tetragonal VZrF₆ [I4/mmm] | DFT (PBEsol) | length of lattice vector a: 5.712 Å | c lattice constant: 8.073 Å | calculated density: 3.230 g/cm3 | nearest-neighbor distance averaged over all atoms: 2.018 Å
InGa3S4 [P3m1], -1% biaxial strain in the (0001) plane | r2SCAN+D3(BJ) | length of lattice vector a: 3.606 Å | c lattice constant: 15.85 Å | calculated density: 4.209 g/cm3 | nearest-neighbor distance averaged over all atoms: 2.367 Å | shortest Ga nearest-neighbour distance: 2.333 Å | longest Ga bond length in the first coordination shell: 2.611 Å
monoclinic Cs₃BrI₂ [C2/m], (010)-plane biaxial strain: +1% | DFT (PBEsol) | length of lattice vector a: 18.98 Å | unit cell dimension b: 6.216 Å | c lattice constant: 10.96 Å | calculated density: 4.603 g/cm3 | nearest-neighbor distance averaged over all atoms: 3.793 Å | shortest Br nearest-neighbour distance: 3.741 Å
monoclinic FeCa₂P₂O₈ [C2/m] | PBE+U | length of lattice vector a: 11.26 Å | unit cell dimension b: 5.192 Å | c lattice constant: 6.348 Å | β (conventional cell): 108.3 °
trigonal Mo₂W [P3̄m1], (0001)-plane biaxial strain: +0.5% | r2SCAN meta-GGA | length of lattice vector a: 4.494 Å | c lattice constant: 2.726 Å | calculated density: 13.09 g/cm3 | nearest-neighbor distance averaged over all atoms: 2.726 Å | shortest W nearest-neighbour distance: 2.726 Å | longest W bond length in the first coordination shell: 2.751 Å
2H-MoTe2 [P63/mmc] | rev-vdW-DF2 | length of lattice vector a: 3.534 Å | c lattice constant: 14.06 Å | calculated density: 7.669 g/cm3 | nearest-neighbor distance averaged over all atoms: 2.731 Å; vs measured: a = 3.51, c = 14 Å (C7), density = 7.7 g/cm³
monoclinic CoBa₂P₂O₈ [C2/m] | PBE+U | length of lattice vector a: 12.26 Å | unit cell dimension b: 5.241 Å | c lattice constant: 6.970 Å | β (conventional cell): 105.3 °
PdNiGe2 [P21/c], +3% biaxial strain in the (001) plane | DFT (PBE) | length of lattice vector a: 7.267 Å | unit cell dimension b: 5.774 Å | c lattice constant: 7.043 Å | calculated density: 8.264 g/cm3 | nearest-neighbor distance averaged over all atoms: 2.458 Å | shortest Ni nearest-neighbour distance: 2.428 Å
cubic Co₃As₄O₆F₆ [I4̄3m] | PBE+U | length of lattice vector a: 8.135 Å
trigonal Zn₃S₂Te [P3m1] | DFT-LDA | length of lattice vector a: 3.918 Å | c lattice constant: 9.621 Å | calculated density: 5.034 g/cm3 | nearest-neighbor distance averaged over all atoms: 2.341 Å | shortest Te nearest-neighbour distance: 2.513 Å | longest Te bond length in the first coordination shell: 2.592 Å
trigonal AlGa₃N₄ [P3m1] | DFT (PBEsol) | length of lattice vector a: 3.164 Å | c lattice constant: 20.55 Å | calculated density: 5.446 g/cm3 | nearest-neighbor distance averaged over all atoms: 1.925 Å
hexagonal W₃Ta₂N₅ [P6̄m2], (0001)-plane biaxial strain: +2.4% | DFT (PBE) | length of lattice vector a: 2.978 Å | c lattice constant: 14.27 Å | calculated density: 14.90 g/cm3 | nearest-neighbor distance averaged over all atoms: 2.225 Å | shortest Ta nearest-neighbour distance: 2.238 Å | longest Ta bond length in the first coordination shell: 2.247 Å
delafossite TaCuN₂ [R3̄m], (0001)-plane biaxial strain: +1.2% | r2SCAN meta-GGA | length of lattice vector a: 3.180 Å | c lattice constant: 17.33 Å | calculated density: 8.945 g/cm3 | nearest-neighbor distance averaged over all atoms: 1.914 Å | shortest N nearest-neighbour distance: 1.849 Å | longest N bond length in the first coordination shell: 1.849 Å; vs measured: unstrained TaCuN2 (R-3m): a = 3.136, c = 17.438 Å (293 K, diffraction)
tetragonal MoReO₆ [P4/mmm], (001)-plane biaxial strain: +1% | DFT (PBEsol) | length of lattice vector a: 3.814 Å | c lattice constant: 7.550 Å | calculated density: 5.718 g/cm3 | nearest-neighbor distance averaged over all atoms: 1.890 Å | shortest Mo nearest-neighbour distance: 1.907 Å | longest Mo bond length in the first coordination shell: 1.913 Å
trigonal HgCdTe₂ [P3m1], +2.4% axial strain in the [11̄00] direction | DFT (PBE) | length of lattice vector a: 4.763 Å | c lattice constant: 7.652 Å | calculated density: 6.390 g/cm3 | nearest-neighbor distance averaged over all atoms: 2.878 Å | shortest Te nearest-neighbour distance: 2.875 Å | longest Te bond length in the first coordination shell: 2.899 Å
monoclinic SnHf₅N₆ [C2/m] | DFT (PBEsol) | length of lattice vector a: 5.629 Å | unit cell dimension b: 9.672 Å | c lattice constant: 5.633 Å | calculated density: 12.57 g/cm3 | nearest-neighbor distance averaged over all atoms: 2.230 Å | β (conventional cell): 109.3 °
SnSi4C5 [R3m] | DFT (PBE) | length of lattice vector a: 3.194 Å | c lattice constant: 39.41 Å | calculated density: 4.164 g/cm3 | nearest-neighbor distance averaged over all atoms: 1.910 Å | shortest C nearest-neighbour distance: 1.850 Å | longest C bond length in the first coordination shell: 2.066 Å
trigonal Pt₃TeSe₅ [P31m], +3% axial strain in the [112̄0] direction | rev-vdW-DF2 | length of lattice vector a: 6.650 Å | c lattice constant: 4.968 Å | calculated density: 9.492 g/cm3 | nearest-neighbor distance averaged over all atoms: 2.562 Å | shortest Se nearest-neighbour distance: 2.545 Å | longest Se bond length in the first coordination shell: 2.600 Å
rhombohedral TiNb₄CN₄ [R3m], under an applied pressure of 2.5 GPa | r2SCAN meta-GGA | length of lattice vector a: 3.089 Å | c lattice constant: 38.24 Å | calculated density: 7.687 g/cm3 | nearest-neighbor distance averaged over all atoms: 2.168 Å | shortest Nb nearest-neighbour distance: 2.162 Å | longest Nb bond length in the first coordination shell: 2.255 Å
tetragonal CuSr₂O₄ [I4/mmm] | DFT-LDA | length of lattice vector a: 3.792 Å | c lattice constant: 12.07 Å | calculated density: 5.793 g/cm3 | nearest-neighbor distance averaged over all atoms: 2.050 Å | shortest Cu nearest-neighbour distance: 1.896 Å | longest Cu bond length in the first coordination shell: 1.897 Å; vs measured: a = 3.795, c = 12.507 Å (oxygen content 4-δ)
orthorhombic Ga₃Co₂LiO₈ [Pmna] | PBE+U | length of lattice vector a: 5.789 Å | unit cell dimension b: 5.706 Å | c lattice constant: 8.254 Å
trigonal MoWSe₄ [P3̄m1], (0001)-plane biaxial strain: -1.5% | rev-vdW-DF2 | length of lattice vector a: 3.253 Å | c lattice constant: 26.30 Å | calculated density: 8.208 g/cm3 | nearest-neighbor distance averaged over all atoms: 2.534 Å | shortest Se nearest-neighbour distance: 2.530 Å | longest Se bond length in the first coordination shell: 2.537 Å
monoclinic Zn₃CdS₃Se [Cm], (001)-plane biaxial strain: -0.8% | DFT (PBE) | length of lattice vector a: 14.66 Å | unit cell dimension b: 3.939 Å | c lattice constant: 6.933 Å | calculated density: 4.517 g/cm3 | nearest-neighbor distance averaged over all atoms: 2.387 Å | shortest Se nearest-neighbour distance: 2.472 Å
monoclinic Ga₈SrBa [C2/m], +2% axial strain in the [100] direction | DFT (PBE) | length of lattice vector a: 11.98 Å | unit cell dimension b: 4.579 Å | c lattice constant: 9.050 Å | calculated density: 5.688 g/cm3 | nearest-neighbor distance averaged over all atoms: 2.810 Å | shortest Ba nearest-neighbour distance: 3.498 Å
orthorhombic Al₆Fe₄Mn₂Zr [Immm] | DFT (PBE) | length of lattice vector a: 4.952 Å | unit cell dimension b: 8.427 Å | c lattice constant: 8.662 Å
orthorhombic NiPtGeSi [Pmn2₁], +1.6% axial strain in the [001] direction | DFT (PBEsol) | length of lattice vector a: 3.474 Å | unit cell dimension b: 5.490 Å | c lattice constant: 5.942 Å | calculated density: 10.39 g/cm3 | nearest-neighbor distance averaged over all atoms: 2.404 Å | shortest Ge nearest-neighbour distance: 2.428 Å
orthorhombic Ti₂SiGe [Pmmm], (001)-plane biaxial strain: +1.5% | DFT (PBE) | length of lattice vector a: 3.716 Å | unit cell dimension b: 3.845 Å | c lattice constant: 4.355 Å | calculated density: 5.242 g/cm3 | nearest-neighbor distance averaged over all atoms: 2.674 Å | shortest Si nearest-neighbour distance: 2.674 Å
Ga2AlAsSb2 [P3m1] | DFT (PBEsol) | length of lattice vector a: 4.220 Å | c lattice constant: 10.35 Å | calculated density: 5.043 g/cm3 | nearest-neighbor distance averaged over all atoms: 2.550 Å
SnPtS4 [C2/m], +1.5% biaxial strain in the (001) plane | PBE+D3(BJ) | length of lattice vector a: 12.67 Å | unit cell dimension b: 3.669 Å | c lattice constant: 6.236 Å | calculated density: 5.844 g/cm3 | nearest-neighbor distance averaged over all atoms: 2.431 Å | shortest S nearest-neighbour distance: 2.394 Å
tetragonal Cr₂WNbN₂ [P4/nmm], ordered P4/nmm structure with 50% unlike-atom pairs | DFT (PBE) | length of lattice vector a: 2.998 Å | c lattice constant: 14.67 Å | calculated density: 10.29 g/cm3 | nearest-neighbor distance averaged over all atoms: 2.065 Å
rhombohedral Al₇Mo₆ [R3̄m] | DFT (PBEsol) | length of lattice vector a: 5.011 Å | c lattice constant: 26.30 Å | calculated density: 6.661 g/cm3 | nearest-neighbor distance averaged over all atoms: 2.535 Å | shortest Al nearest-neighbour distance: 2.471 Å | longest Al bond length in the first coordination shell: 2.980 Å
Ruddlesden-Popper ZrSr₂O₄, (001)-plane biaxial strain: -3% | r2SCAN meta-GGA | length of lattice vector a: 3.999 Å | c lattice constant: 13.03 Å | calculated density: 5.266 g/cm3 | nearest-neighbor distance averaged over all atoms: 2.163 Å | shortest Zr nearest-neighbour distance: 2.000 Å | longest Zr bond length in the first coordination shell: 2.143 Å